formula & symmetry & system & theory & calculated band gap [eV] & observed \\
\hline
orthorhombic ScSbO$_4$ & Cmmm & - & HSE06 hybrid DFT & 3.41 & - \\
Rh2In2Sn & P-3m1 & +1.5% biaxial strain in the (0001) plane & DFT-LDA & 0.00 & - \\
monoclinic BiSb$_3$Te$_6$ & Cm & - & HISS & 0.50 & BiSb3Te6 (alloy, R-3m): band gap 0.17 eV (FTIR absorption edge) \\
Na2CdSe2 & P3m1 & - & r2SCAN meta-GGA & 1.08 & - \\
tetragonal RbMgP & P4/nmm & at the lattice parameters of KMgP & HSE06 hybrid DFT & 2.40 & - \\
hexagonal V$_2$CGe & P6$_3$/mmc & 9 GPa & MS-B86bl & 0.00 & V2CGe (MAX phase, P63/mmc) at ambient pressure: band gap 0 eV (a metal, no gap) \\
rhombohedral Y$_3$O & R$\bar{3}$c & - & HSE06 hybrid DFT & 0.00 & - \\
AuGeSb & P3m1 & - & DFT-LDA & 0.00 & - \\
Pd3ZnO6 & Cmmm & - & HSE06 hybrid DFT & 1.09 & - \\
tetragonal NaIn$_3$P$_2$Te$_2$ & P$\bar{4}$m2 & (001) in-plane biaxial strain of -3% & HSE06 hybrid DFT & 1.05 & - \\
tetragonal CaC$_4$Se$_4$ & I4$_1$/amd & - & DFT (PBEsol) & 0.96 & - \\
orthorhombic Hf$_2$TaIrO$_8$ & Cmm2 & - & HSEsol & 2.19 & - \\